Calculations on Hf₂S₂SeTe (Pm, No. 6) (Pm-type order, 60% pairs of dissimilar atoms) with r2SCAN (remark: doubtful: a label or description may not fit the structure that was computed) yield a calculated energy gap of 0.28 eV.
With PBEsol+DMFT, we obtain for zinc-blende manganese(II) telluride (+1.5% biaxial strain parallel to (111), zero out-of-plane strain) a calculated energy gap of 0.62 eV. In experiments on MnTe (zincblende, F-43m), the band gap is 3.18 eV (film, 10 K).
Calculations on Ru9Ni (P-6m2) with LAK yield a calculated energy gap of 0.00 eV.
With r2SCAN, we obtain for α-silver aluminum oxide (uniaxial strain ∥ [11̄00]: -0.8%) a calculated energy gap of 1.85 eV. When unstrained AgAlO2 (3-layer polytype, R-3m) is measured, the band gap is 3.2 eV (powder, diffuse reflectance).
With LDA, we obtain for C2I4O2Pt2 (C2/c) (at 4 GPa) a calculated energy gap of 1.23 eV.
Calculations on Mn₃HgS₂Se₂ (R3m, No. 160) with HSE06 yield a calculated energy gap of 0.88 eV.
With HISS, we obtain for CsVCl6 (C2/m) a calculated energy gap of 2.54 eV.
Calculations on CaRh₂S₆ (P3̄1m, No. 162) with HSE06 yield a calculated energy gap of 0.00 eV.